Simulation summary

| formula | symmetry | system | functional | remark | result | measured |
|---|---|---|---|---|---|---|
| CsCl-type YCu | - | - | r2SCAN0 | - | average volume per atom 21.1 Å3/atom | - |
| rock-salt europium monoselenide | Fm-3m | - | AM05 | the same as its TO mode, since it is a metal in this method | zone-centre longitudinal optic mode frequency 147 cm-1 | zone-centre LO phonon 182 cm⁻¹ (cubic, 300 K, IR measurement) |
| tetrahydroxydiborane | P21/c | - | r2SCAN+rVV10 | - | average volume per atom 8.4 Å3/atom | volume 8.98 Å³/atom (273 K, diffraction) |
| ZrTe3O8 | Ia-3 | - | r2SCAN0 | - | ε_∞ 3.86 | - |
| AlB2-type LuB2 | P6/mmm | - | optB86b-vdW | - | average volume per atom 11.1 Å3/atom | volume 11.26 Å³/atom (diffraction) |
| Th3Si2 | P4/mbm | - | r2SCANh | - | formation enthalpy -0.73 eV atom⁻¹ | formation enthalpy -279.6 kJ/mol (298 K) |
| half-Heusler zirconium nickel stannide | F-43m | - | revPBE+D3 | - | average volume per atom 18.5 Å3/atom | volume 18.91 Å³/atom (diffraction) |
| AuCd-type MoPt | - | - | DFT-HSE06 | - | formation enthalpy -0.36 eV atom⁻¹ | - |
| Ba2In2Se5 | Pbca | on the r2SCAN+rVV10 structure | PBEsol-1/2 | - | calculated direct gap E_g^dir 2.47 eV | - |
| KEuPSe4 | P21/m | on the r2SCAN+rVV10 structure | r2SCANh | - | calculated bandgap 0.92 eV | band gap 1.88 eV |
| zircon-type lutetium vanadate | I41/amd | - | r2SCAN, harmonic | - | ω_max(Γ) with LO-TO splitting 972 cm-1 | - |
| schafarzikite (FeSb2O4) | - | - | DFT-PBE | - | calculated bandgap 0.28 eV | - |
| wurtzite indium mononitride | - | - | HSEsol | - | average volume per atom 15.1 Å3/atom | volume 15.39 Å³/atom (diffraction) |
| Mn3Al2Si3O12 garnet | - | - | BLYP | - | bulk modulus 150 GPa | bulk modulus 174.2 GPa (spessartine) |
| Mn2ZnAs2 | P-3m1 | - | rVV10 | - | average volume per atom 18.3 Å3/atom | volume 19.13 Å³/atom (diffraction) |
| Ba3Bi2TeO9 | P-3c1 | - | r2SCANh | - | average volume per atom 16.4 Å3/atom | volume 16.41 Å³/atom (diffraction) |